Cu3Ga (space group I4/mmm); PBEsol (remark: without LO-TO splitting); highest zone-center phonon frequency: 236 cm⁻¹
ordered K0.5Li1.5O (space group Pn-3m); r²SCAN; mean electron effective mass: 0.55 electron masses
SrHOBr (space group P6_3mc); PBEsol; hole mass (harmonic mean over directions): 1.242 m_e; shear modulus (Hill average): 14.82 GPa; Young's modulus (Hill average): 39.21 GPa; elastic constant C11: 65.16 GPa; elastic constant C12: 30.29 GPa
Al5Co4Nb (space group P4/mmm); r²SCAN; volume: 12.3 Å³ per atom
MgZn4SSe4 (space group I-4m2), -1% uniaxial strain along [001]; SevenNet-l3i5 (machine-learned potential); energy relative to the unstrained cell: 0.283 meV/atom; uniaxial stress, positive in tension: -0.381 GPa
PdRh2Ru (space group P4/mmm); r²SCAN; volume: 14.0 Å³ per atom
RbPN2 (space group Fd-3m); vdW-DF-cx; mean electron effective mass: 0.47 electron masses
Cu2RhBa2 (space group R-3m); HSE06; density of states within about 0.2 eV of the Fermi level: 0.589 states/eV per atom
TlZnInCl6 (space group P312); DD-r2SCANH; theoretical band gap: 6.06 eV
CoRhMnSi (space group F-43m); r²SCAN; net magnetic moment: 1.25 μB per atom
SnSi3Ge6 (space group Cm), +1.12% shear strain between [010] and [100]; HSE06; theoretical smallest direct gap: 1.207 eV; energy relative to the unstrained cell: 0.391 meV/atom; shear stress: 0.485 GPa
Mn3CrMo2 (space group R-3m), +1% biaxial strain in the (0001) plane; r²SCAN; lattice constant a: 4.785 Å; lattice constant c: 11.29 Å; density: 9.089 g/cm³; mean distance to the nearest neighbour: 2.458 Å; shortest distance from Cr to its first shell of neighbours: 2.335 Å; longest distance from Cr to its first shell of neighbours: 2.335 Å
F (space group Fmmm), at 1 GPa; rVV10 (remark: doubtful: two programs disagree under rVV10); volume: 13.1 Å³ per atom
Be4CdTe5 (space group I-4m2), +0.8% uniaxial strain along [001]; PBEsol; energy relative to the unstrained cell: 0.315 meV/atom; uniaxial stress, positive in tension: 0.526 GPa
MnPd2In (space group Fm-3m), +0.75% biaxial strain in the (001) plane; HSE06 (remark: without LO-TO splitting); highest zone-center phonon frequency: 183 cm⁻¹
ordered Hg0.75Zn0.25Se0.5Te0.5 (space group R3m); Stillinger-Weber (force field); elastic constant C44: 15.52 GPa; Poisson's ratio (Hill average): 0.341; longitudinal speed of sound in a polycrystal: 3.068 km/s; transverse speed of sound in a polycrystal: 1.508 km/s; elastic Debye temperature: 163.1 K
Ni5Ta (space group P-62m); OFR2; theoretical band gap: 0.00 eV
Ta2PbO6 (space group C2/m); PBEsol; volume: 14.8 Å³ per atom
GaBiSeO6 (space group P312); RS-DDH; theoretical band gap: 3.34 eV
Nb3WB4 (space group Cm); PBEsol; theoretical band gap: 0.00 eV
Al2ZnPdSr (space group I4mm); PBEsol; lowest optical phonon at the zone centre (negative if imaginary): 103.0 cm⁻¹
ordered Cd0.5Hg0.5PbS0.5Te1.5 (space group Pm); PBEsol; volume: 35.3 Å³ per atom
ZrPbP2O8 (space group P-3m1); MS-PBEl; formation energy: -2.40 eV per atom
Li7O2I3 (space group I4/mmm), on the lattice of Li7O2Br3; PBEsol (remark: without LO-TO splitting); highest zone-center phonon frequency: 630 cm⁻¹
CuAlTe2 (space group Pm), at 0.5 GPa; DD-r2SCANH; theoretical smallest direct gap: 1.727 eV [expt.: CuAlTe2 (I-42d) at ambient pressure: band gap 2.06 eV]
moissanite-6H (SiC), +1% biaxial strain in the (10-10) plane, other dimensions held; r²SCAN; theoretical band gap: 2.27 eV [expt.: unstrained SiC (6H, P63mc): band gap 3.0 eV (UV-Vis-NIR transmission)]
ordered Hg0.25Mg0.25Zn0.5Se0.25Te0.75 (space group Pm); LDA (remark: doubtful: it includes the strain energy of another functional's geometry); energy of mixing from HgZn3SeTe3 and HgMg3SeTe3 in the Amm2 structure: 18.17 meV/atom
ordered Zr0.5Ti0.5SeS (space group P2/m); HSEsol; theoretical band gap: 0.38 eV
BiLu2SbO6 (space group R3); DSH; theoretical smallest direct gap: 5.507 eV
chalcopyrite ZnGeP2, +3.6% biaxial strain in the (001) plane; PBEsol; volume: 20.4 Å³ per atom [expt.: unstrained ZnGeP2 (I-42d): volume 20.05 Å³/atom (diffraction)]
WSSe (space group P-3m1), -0.8% biaxial strain in the (0001) plane; rev-vdW-DF2; theoretical band gap: 0.82 eV [expt.: WSSe (P3m1): optical gap 1.84 eV (film, 1 layer, photoluminescence band centre)]
AcMgGeBr (space group R-3m), at 1.5 GPa; MACE-MPA-0+D3(BJ) (machine-learned potential); volume: 28.2 Å³ per atom